Calculated properties

With PET-MAD-S 1.6 (machine-learned potential), we obtain for Ga6N5P (Cm, no. 8) (+3% (001) biaxial strain) a volume of 13.1 Å³/atom.
Calculations on ordered Hf0.5Zr0.5O2 (P-4m2, no. 115) (+1.2% uniaxial strain parallel to [001]) with HSE06@PBE yield a calculated smallest direct gap of 6.428 eV.
With MACE-MPA-0 (machine-learned potential), we obtain for Mn2Si5 (P4/mmm) a shear modulus (Hill average) of 76.70 GPa, a Young's modulus (Hill average) of 196.3 GPa, an elastic constant C11 of 229.3 GPa, an elastic constant C12 of 91.64 GPa, an elastic constant C13 of 100.4 GPa and an elastic constant C33 of 308.7 GPa.
With PET-MAD-S 1.6 (machine-learned potential), we obtain for Pd5SiSn (R3m, no. 160) a volume of 16.6 Å³/atom.
With GGA-PBE, we obtain for KIn2CP (P4mm, no. 99) (-2.25% (110) biaxial strain) an energy relative to the unstrained cell of 6.820 meV/atom and a mean in-plane stress, positive in tension of -1.869 GPa.
Calculations on GeSiO4 (C2) (-4.5% uniaxial strain along [001]) with PBE+D3 yield a calculated band gap of 4.09 eV.
Calculations on RhNi2 (P-3m1) with GGA-PBE yield a magnetic moment of 0.72 μB/atom.
With MACE-MPA-0 (machine-learned potential), we obtain for alpha-cristobalite GeO2 an energy relative to the I-4m2 structure of -2.32 meV/atom.
With PBE+D3(BJ), we obtain for VWS2Se2 (P3m1, no. 156) a formation energy of -0.80 eV/atom.
Calculations on inverse perovskite Sc3InN with AM05 yield a calculated band gap of 0.00 eV.
As measured, SrTiO3 (Pm-3m) has a bulk modulus of 172 GPa. Calculations on cubic SrTiO3 with PET-MAD-S 1.6+D3(BJ) (machine-learned potential) yield a bulk modulus of 179 GPa.
Calculations on Hg2Zn3S4Se (R3m) with PET-OMAD-S (machine-learned potential) yield an elastic constant C44 of 20.72 GPa, a Poisson's ratio (Hill average) of 0.337, a longitudinal speed of sound in a polycrystal of 3.993 km/s, a transverse speed of sound in a polycrystal of 1.980 km/s and an elastic Debye temperature of 235.6 K.
Calculations on GaBP2 (P3m1, no. 156) with vdW-DF-C09 yield a formation energy of -0.15 eV/atom.
As measured, unstrained MgO (Fm-3m) has a band gap of 7.8 eV. Calculations on wurtzite MgO (lattice parameters set to ZnO values) with B3LYP yield a calculated smallest direct gap of 5.806 eV.
Calculations on TiPdSi2 (titanium palladium silicide) (Pmc21, no. 26) with SevenNet-l3i5 (machine-learned potential) (remark: doubtful: it relaxed to a cell whose proportions differ from the given one's by over 8%) yield a shear modulus (Hill average) of 34.42 GPa and a Young's modulus (Hill average) of 93.35 GPa.
Calculations on In2AlSb3 (indium aluminum antimonide) (I-4m2, no. 119) with HSE06@PBE yield a calculated smallest direct gap of 0.766 eV.
Calculations on ordered Cd0.5Hg0.5S (P-6m2, no. 187) with DFT-LDA yield a volume of 26.2 Å³/atom.
In experiments on Si3N4 (P31c), the optical gap is 5.6 eV (powder, diffuse reflectance edge). With GGA-PBE, we obtain for alpha-Si3N4 (P31c, no. 159) a calculated band gap of 4.72 eV.
As measured, CdS (wurtzite, P63mc) at ambient pressure has a hole mass of 0.8 m_e. With r²SCAN, we obtain for zinc-blende CdS (1 GPa) a hole mass (harmonic mean over directions) of 0.330 m_e.
Calculations on HfZrGe2O8 (I-4) (+3% biaxial strain in the (001) plane) with GGA-PBE yield a volume of 11.0 Å³/atom.
Calculations on NbWO4 (niobium tungsten oxide) (Pmn21, no. 31) with GGA-PBEsol yield a density of states within about 0.4 eV of the Fermi level of 0.431 states/eV per atom.
With GGA-PBEsol, we obtain for Hf2ZrNbO8 (hafnium zirconium niobium oxide) (Pmm2, no. 25) (uniaxial ε_[001] = +2.4%, ε_⊥ = 0) (remark: doubtful) a density of states within about 0.4 eV of the Fermi level of 0.260 states/eV per atom.
Calculations on Sc2Cd2CP2 (P-6m2, no. 187) with GGA-PBE yield a formation energy of -0.31 eV/atom.
With GGA-PBE, we obtain for ordered GaP0.5As0.25Sb0.25 (Pm, no. 6) a mean distance from the Ga site to its 4 nearest neighbours of 2.493 Å.
Calculations on MgZn4CdSe6 (magnesium zinc cadmium selenide) (C2, no. 5) with MACE-MPA-0 (machine-learned potential) yield a bulk modulus of 51 GPa.
Calculations on CaZrP2 (calcium zirconium phosphide) (R-3m, no. 166) with BLYP (remark: without LO-TO splitting) yield a highest zone-center phonon of 316 cm-1.
With PBE0@PBE, we obtain for ordered Ge0.5Si0.5C (P-6m2, no. 187) a calculated band gap of 2.74 eV.
Calculations on NaLaTi2O6 (Amm2) (+1.8% shear strain between [010] and [001]) with AM05 yield a calculated smallest direct gap of 2.473 eV.
When ScN (Fm-3m) is measured, the volume is 11.39 Å³/atom (diffraction). With GGA-PBE, we obtain for h-ScN (wurtzite input cell) a volume of 13.6 Å³/atom.
Calculations on ordered CdS0.5Se0.5 (P4/mmm, no. 123) with GGA-PBEsol (remark: doubtful) yield a density of states within about 0.2 eV of the Fermi level of 0.117 states/eV per atom.
In the lab, LaAl2 (Fd-3m) shows a melting point of 1695 K. With GGA-PBEsol, we obtain for cubic Laves phase LaAl2 (Fd-3m) a density of states within about 0.2 eV of the Fermi level of 0.641 states/eV per atom and a melting point of 1668 K.
With PBE+U, we obtain for Cs2In2Mn2O7 (cesium indium manganese oxide) (P-31m, no. 162) a largest spin moment on one atom of 4.090 μB.